DFT results

At the MACE-MPA-0 (machine-learned potential) level, RbKNa2S2 [P4mm] shows a volume of 28 Å³/atom.
At the r²SCAN level, Tl$_{4}$H$_{2}$SeSBr$_{2}$ [Pm, #6] shows a volume of 28 Å³/atom.
At the r²SCAN level, TaNb$_{3}$Sn$_{2}$ [Amm2, #38] shows a volume of 19 Å³/atom.
At the BLYP level, Sr$_{2}$Zn$_{2}$BiSbF$_{2}$ [P4mm, #99] shows a volume of 24 Å³/atom.
At the r²SCAN level, SnGe$_{2}$Te$_{6}$ [C2/c, #15] shows a volume of 37 Å³/atom.
At the r²SCAN level, HfZrMoCo [P4mm, #99] shows a volume of 17 Å³/atom.
Experiment gives unstrained Ca3GeO (Pm-3m) a volume of 21.14 Å³/atom (diffraction). At the MACE-MPA-0+D3(BJ) (machine-learned potential) level, Ca$_{3}$GeO [Imma, #74] (biaxially strained by +0.75% in the (001) plane) shows a volume of 21 Å³/atom.
At the r²SCAN level, Pb5Se3Te2 [Immm] (at 1 GPa) shows a volume of 31 Å³/atom.